DFT results

Nb2Cr2CN (P4mm), -2.25% biaxial strain in the (001) plane; SCAN; density of states within about 0.2 eV of the Fermi level 0.332 states/eV per atom
Mg3ScGaO6 (R3m); mBJ; hole mass (harmonic mean over directions) 1.686 m_e
Cs4BiTaBr12 (P-3m1); PBE; hole mass (harmonic mean over directions) 2.439 m_e
CrMnO4 (Cmmm), -2.25% uniaxial strain along [100], other dimensions held; PBE; density of states within about 0.2 eV of the Fermi level 0.296 states/eV per atom; spin polarisation near the Fermi level -63.18 %; largest spin moment on one atom 2.361 μB
RhPt (P4/mmm), +1.6% biaxial strain in the (110) plane; MS2; volume 14.5 Å³ per atom
ordered GaTe0.25Se0.75 (P3m1), +0.75% shear strain between [1-100] and [0001]; HSE06@PBE; calculated band gap 1.07 eV
wurtzite ZnS (P63mc); PBEsol (remark: without LO-TO splitting); top optical phonon 337 cm⁻¹ [experimental value: ZnS (F-43m): highest zone-centre phonon = 277.5 cm⁻¹ (16 K, Raman scattering)]
Mg2HgSn2S5 (I4/mmm); PBE (remark: doubtful); density of states within about 0.2 eV of the Fermi level 0.184 states/eV per atom
AuCuSn2 (P-3m1), -0.8% biaxial strain in the (0001) plane; PET-MAD-S 1.6 (machine-learned potential); energy relative to the unstrained cell 1.174 meV/atom; mean in-plane stress, positive in tension -1.140 GPa
Pd2Ni2GeSi3 (Pm); PBE; volume 14.0 Å³ per atom
FeSnF4 (Cmmm); SevenNet-0 (machine-learned potential); volume 15.6 Å³ per atom
TiW2AlCo8 (P3m1); SevenNet-l3i5 (machine-learned potential); bulk modulus 211 GPa
rocksalt BaO (Fm-3m), at 2 GPa; revTPSS (remark: without LO-TO splitting); top optical phonon 122 cm⁻¹ [experimental value: BaO (Fm-3m) at ambient pressure: highest zone-centre phonon = 146 cm⁻¹ (infrared TO mode)]
MoPtNi (Imm2); PBEsol; density of states within about 0.2 eV of the Fermi level 0.671 states/eV per atom; mean Fermi velocity 4.240 10⁵ m/s
TiO2 (P42/nmc); PBEsol; mean electron mass 0.70 electron masses [experimental value: TiO2 (anatase, I41/amd): electron mass = 1 m_e (single crystal)]
InVO4 (Cmmm); vdW-DF-C09; energy of formation -2.10 eV per atom
ordered Ge0.5Si0.5O2 (Imm2); rigid-ion Morse (force field); energy relative to the P-421m order 0.260 meV/atom
CuInO2 (P4mm), at 1.5 GPa; PBEsol; density of states within about 0.2 eV of the Fermi level 0.326 states/eV per atom; mean Fermi velocity 5.276 10⁵ m/s
MgBe2As2 (P-3m1); PBEsol; lattice constant a 3.767 Å; lattice constant c 6.397 Å; density 4.059 g/cm³; mean distance to the nearest neighbour 2.382 Å [experimental value: a = 3.781 Å (Guinier powder X-ray diffraction)]
MgZn2O3 (P63mc); PBEsol; volume 11.9 Å³ per atom
MnFe2CoPt8 (Pmm2); PBE; net moment 1.20 μB per atom
MnCo2Pt3Ni2 (P4mm); PBEsol; volume 12.4 Å³ per atom
CsLaTi2S6 (P-6m2); PBE; calculated band gap 0.00 eV
YAlO3 (R-3c); PBEsol; energy of formation -3.45 eV per atom [experimental value: YAlO3 (perovskite, Pnma): formation enthalpy = -1813.4 kJ/mol (298 K)]
Cd4HfSnO8 (P2/m), +1% biaxial strain in the (010) plane, other dimensions held; MACE-MPA-0 (machine-learned potential); energy relative to the unstrained cell 2.514 meV/atom; mean in-plane stress, positive in tension 2.937 GPa
NbSn2S3Se3 (P3m1); rev-vdW-DF2; density of states at the Fermi level 0.330 states/eV per atom
SnCSi14 (P-42m); GFN1-xTB (tight binding); lowest optical phonon at the zone centre (negative if imaginary) 69.94 cm⁻¹
Fe2Pt3Ni3 (Pmm2), +2.4% biaxial strain in the (001) plane; SCAN; net moment 1.29 μB per atom
ordered In0.5Ga1.5O3 (R-3), R-3 order with 50% unlike pairs; PBEsol; density 6.665 g/cm³; mean distance to the nearest neighbour 1.960 Å; lattice constant a 5.133 Å; lattice constant c 27.51 Å
Li2Ni3Si (P4332); PBE; volume 12.4 Å³ per atom
CoZnO3 (R-3), +0.5% uniaxial strain along [0001]; PW91; calculated band gap 0.00 eV
Al2B4N5As (Cm); rVV10; density 2.590 g/cm³; mean distance to the nearest neighbour 1.568 Å; lattice constant a 14.61 Å; lattice constant b 2.617 Å; lattice constant c 8.749 Å; β of the conventional cell 111.9 °